DFT results

Compound; Space group; System; Functional; Remark; Result; lab value
ordered MnSe0.5Te0.5; No. 187; biaxially strained by +1.2% in the (0001) plane; PET-OMat-S (machine-learned potential); -; mean atomic volume 21.5 A^3/atom; -
CdBi2Se4; -; ultrathin sheet; revPBE+D3; -; CBM depth below vacuum 4.91 eV; -
FeGa2S4; -; ultrathin sheet; DFT-PBE; not the ground state; magnetization M 0.54 μ_B/atom; -
Li8HfO6; R-3; +3.6% biaxial strain in the (0001) plane, other dimensions held; DFT-PBEsol; -; effective mass of electrons 0.62 mₑ; -
rock-salt LiCl; No. 225; biaxially strained by +2.4% in the (110) plane; HSE06@PBE; -; calculated direct band gap 7.543 eV; unstrained LiCl (Fm-3m): band gap 9.4 eV
TiFeH2; Cmmm; -2.4% biaxial strain in the (001) plane, other dimensions held; DFT-PBE; -; "mean nearest-neighbor separation 1.804 angstrom; shortest H–X distance (X in the first shell) 1.734 angstrom; longest H bond length in the first coordination shell 1.940 angstrom"; -
In2AsAlN4; No. 6; -; PET-OMat-S (machine-learned potential); -; minimum optical phonon frequency ω_min at the Γ point (imaginary modes negative) 67.50 cm^-1; -
ordered PbSe0.25Te0.75; No. 123; -; revTPSS; -; calculated band gap 0.33 eV; -